Compound & Space group & Case & Theory & Remark & Result & expt. \\
\hline
antiperovskite SnSr3O & - & - & r2SCAN+D3(BJ) & doubtful: the gap is so narrow that the bands may be crossed or inverted & theoretical band-gap energy 0.08 eV & - \\
B5N4As & I-4 & - & GFN1-xTB (tight binding) & - & theoretical minimum direct band gap 6.372 eV & - \\
Sn2Ag & I4/mcm & on the lattice of AgIn2 & GGA-PBEsol & - & e-ph resistivity at 300 K (I ∥ ab) 15.38 μΩ cm; c-axis electron-phonon resistivity at 300 K 14.09 μΩ cm; electron-phonon coupling constant λ 0.724; 300 K electron mean free path 7.161 nm & - \\
ZrLiRbF6 & P312 & - & DFT-LDA & doubtful & orientationally averaged effective hole mass (harmonic average) 4.891 m₀ & - \\
InNi2Ag & P6_3/mmc & - & r²SCAN & - & E_f 0.10 eV atom⁻¹ & - \\
Pb2MgGe2S5 & R3m & on the lattice of MgPb2Sn2S5 & GGA-PBEsol & without LO-TO splitting & highest-frequency Γ mode without LO–TO splitting 268 cm⁻¹ & - \\
AlZn2Cu & Pmm2 & - & GGA-PBEsol & - & electron-phonon resistivity at 300 K 7.4 μΩ cm & - \\
pyrite-type CdO2 & - & -1.2% biaxial strain in the (110) plane & r²SCAN & - & V/N 12.4 A^3/atom & - \\
TaW2ReP4 & P-6m2 & - & PET-OMat-S (machine-learned potential) & - & bulk modulus K 223 GPa & - \\
In3ZnBa & I4mm & - & vdW-DF2 & without LO-TO splitting & highest-frequency Γ mode without LO–TO splitting 148 cm⁻¹ & - \\
tetragonal PdO & P4_2/mmc & +2% uniaxial strain along [001] & HSE & - & V/N 12.4 A^3/atom & unstrained PdO (P42/mmc): volume = 12.23 Å³/atom (diffraction) \\
CoNiTa4 & I422 & +1.5% uniaxial strain along [001] & EAM (force field) & - & V/N 15.7 A^3/atom & - \\
Ag2InSb & R-3m & - & r2SCAN+rVV10 & - & theoretical band-gap energy 0.00 eV & - \\
Sr2Al2O5 & C2/m & - & HSE & - & theoretical band-gap energy 5.64 eV & - \\
In6TeS5 & Cm & - & evGW@r2SCAN & - & theoretical band-gap energy 1.87 eV & - \\
Al2Ga2P3Sb & R3m & - & r²SCAN & - & softest optical mode frequency at q = 0 (negative if unstable) 54.37 cm⁻¹; orientation-averaged phonon thermal conductivity at 300 K 23.21 W/mK; lattice contribution to the thermal conductivity normal to the c axis at 300 K 27.41 W/mK; direction-averaged lattice contribution to the thermal conductivity at 300 K with every element isotopically pure 23.83 W/mK & - \\
TiYBr2Cl4 & P1 & - & rVV10 & - & V/N 28.4 A^3/atom & - \\
Cd3HgS4 & R3m & - & r2SCANh & - & theoretical minimum direct band gap 1.437 eV & - \\
Ca4Ru & Pm-3m & - & SCAN & doubtful: it includes the strain energy of another functional's geometry & E_f 0.14 eV atom⁻¹ & - \\
AlAgRuMo5 & Pmm2 & - & GGA-PBEsol & without LO-TO splitting & highest-frequency Γ mode without LO–TO splitting 354 cm⁻¹ & - \\
ScCu4Al & F-43m & - & HSE12s & - & density of states within about 0.2 eV of the Fermi energy 0.178 states/eV per atom & - \\
NbKS2 & P6_3/mmc & - & PET-OMat-S+D3(BJ) (machine-learned potential) & - & E_f -1.33 eV atom⁻¹ & - \\
CdZn2PbSe2Te2 & Cm & - & HISS & - & orientationally averaged effective hole mass (harmonic average) 0.554 m₀ & - \\
Ru2Nb5Ta & I4/mmm & - & PET-OMAD-S (machine-learned potential) & - & V/N 16.5 A^3/atom & - \\
Sn4Ag4CaBa & Cmmm & - & vdW-DF2 & - & E_f -0.28 eV atom⁻¹ & - \\
NaGeCl3 & R3c & +0.75% biaxial strain in the (0001) plane & GGA-PBEsol & - & softest optical mode frequency at q = 0 (negative if unstable) 45.48 cm⁻¹; ⟨ε_∞⟩ 3.370; orientationally averaged refractive index in the long-wavelength limit 1.836; optical anisotropy Δn (n_e − n_o) -0.011 & - \\
Ti4AsInN2 & P-6m2 & on the lattice of Ti4AuInN2 & r²SCAN & - & electron-phonon resistivity at 300 K 73.3 μΩ cm & - \\
PtPdH6 & R-3 & -1.6% biaxial strain in the (10-10) plane & DFT-LDA & - & density of states within about 0.2 eV of the Fermi energy 0.136 states/eV per atom; energy relative to the unstrained structure 0.588 meV atom⁻¹; mean biaxial stress (tension positive) -1.062 GPa & - \\
RuLaBa2O6 & P-1 & +1% biaxial strain in the (100) plane & HSE & not the ground state & softest optical mode frequency at q = 0 (negative if unstable) 47.75 cm⁻¹ & - \\
Sn4AsSbBr2 & P2/m & - & PET-OMat-S (machine-learned potential) & - & V/N 30.9 A^3/atom & - \\
AlIn2NAs2 & P3m1 & - & GGA-PBEsol & - & elastic constant C33 150.0 GPa; elastic constant C44 25.05 GPa; ν_VRH 0.326; empirical Vickers hardness estimate 4.396 GPa; polycrystalline longitudinal sound velocity 4.576 km/s; transverse wave speed c_T in a polycrystalline solid 2.327 km/s & - \\
In2Pt2LaB & P4/mmm & - & PET-OMat-S (machine-learned potential) & - & bulk modulus K 107 GPa & - \\